Task: estimate the r²SCAN+U result for Li9Fe5F20 (C2).
Answer: density ρ 3.20 g cm⁻³ and energy above the convex hull of competing phases 51 meV atom⁻¹

Q: What does DFT-r2SCAN give for Hf5Zr4C (P63/mmc)?
A: The density ρ is 9.99 g cm⁻³ and the total density of states (TDOS) at E_F is 1.16 per eV per atom.

Task: estimate the DFT-r2SCAN result for orthorhombic lead fluoride.
Answer: E_form -2.56 eV atom⁻¹
Experimentally, it has a formation enthalpy of -666.5 kJ/mol (orthorhombic, 298 K).

Q: What does DFT-HSE06 give for TlCuAu2S2 (C2/m)?
A: The theoretical smallest direct gap is 1.96 eV, the density ρ is 7.09 g cm⁻³ and the energy above the convex hull of competing phases is -1 meV atom⁻¹.

Q: What does DFT-r2SCAN give for Li2ZnO2 (P21/c)?
A: The net spin moment is 0.00 μB per atom.

Q: What does DFT-HSE06 give for Rb2TlLu2F9 (P-3m1)?
A: The E_form is -3.42 eV atom⁻¹.

Task: estimate the DFT-r2SCAN result for Li3P2O2N3 (P21).
Answer: theoretical energy band gap 6.24 eV

Task: estimate the r²SCANh result for MgH(BH4) (P3m1).
Answer: net spin moment 0.00 μB per atom

Task: estimate the DFT-r2SCAN result for Pb2CuF6 (Cmcm).
Answer: largest atomic magnetic moment 0.74 μB, magnetization 0.00 T and E(lowest non-FM order) − E(FM) -12.4 meV per magnetic atom

Q: What does r²SCAN+rVV10 give for chromium antimony trisulfide (CrSbS3) (Pnma)?
A: The largest atomic magnetic moment is 2.75 μB, the magnetization is 0.34 T and the E(lowest non-FM order) − E(FM) is 1 meV per magnetic atom.
Experimentally, CrSbS3 (Pnma) has an ordered moment of 2.37 μB (for Cr, neutron powder diffraction).

Q: What does r²SCAN+U+rVV10 give for Ag2MnCl4 (Fd-3m)?
A: The density ρ is 4.17 g cm⁻³.

Q: What does DFT-r2SCAN give for Li2CoGe (F-43m)?
A: The density ρ is 4.70 g cm⁻³, the energy above the convex hull of competing phases is 111 meV atom⁻¹, the cohesive energy of the solid is 3.11 eV atom⁻¹ and the total density of states (TDOS) at E_F is 0.25 per eV per atom.

Task: estimate the optB88-vdW result for SrCa2Br6 (P-31m).
Answer: theoretical energy band gap 4.51 eV

Task: estimate the r²SCAN+rVV10 result for Na2Mn2OS2 (I4/mmm).
Answer: net spin moment 0.00 μB per atom

Task: estimate the DFT-HSE06 result for Ba2SrWO6 (R-3).
Answer: theoretical energy band gap 4.46 eV

Task: estimate the DFT-PBE result for CoNiSi (P-62m).
Answer: density ρ 7.45 g cm⁻³, cohesive energy of the solid 5.23 eV atom⁻¹ and total density of states (TDOS) at E_F 0.75 per eV per atom

Task: estimate the DFT-r2SCAN result for MoGeSb (Pmmn).
Answer: bulk modulus B_0 137 GPa

Task: estimate the DFT-PBE result for CaMg (Pm-3m) (treated as non-magnetic).
Answer: volume per atom 31.2 Å³/atom

Task: estimate the DFT-r2SCAN result for Sr3Co2O7 (I4/mmm).
Answer: volume per atom 12.0 Å³/atom

Q: What does DFT-r2SCAN give for Cs3NbO2(O2)2 (P-42m)?
A: The density ρ is 4.43 g cm⁻³ and the cohesive energy of the solid is 4.40 eV atom⁻¹.

Task: estimate the DFT-r2SCAN result for Fe2RuP (I-4).
Answer: largest atomic magnetic moment 2.80 μB, magnetization 1.32 T, modulus of the electron spin polarization P(E_F) 9 % and E(lowest non-FM order) − E(FM) 60 meV per magnetic atom

Q: What does DFT-r2SCAN give for AgBe2(BO3)F2 (R32)?
A: The density ρ is 4.11 g cm⁻³, the energy above the convex hull of competing phases is 20 meV atom⁻¹ and the cohesive energy of the solid is 5.58 eV atom⁻¹.

Task: estimate the PBEsol+DMFT at 600 K with a fixed double counting, paramagnetic result for YFeGe2 (Cmcm) (double counting: fixed, kelvin: 600).
Answer: paramagnetic DMFT band gap 0.0 eV, effective mass enhancement from dynamical mean-field theory 2.5, Sommerfeld constant per formula unit calculated within DMFT 27.3 mJ/(mol K²), DMFT long-time local moment along one axis in the paramagnetic state, maximum over sites 1.4 μB and largest DMFT instantaneous local moment m_inst along the spin quantisation axis 2.14 μB

Task: estimate the r²SCAN+U result for HgNi2O4 (I41/a).
Answer: theoretical energy band gap 0.23 eV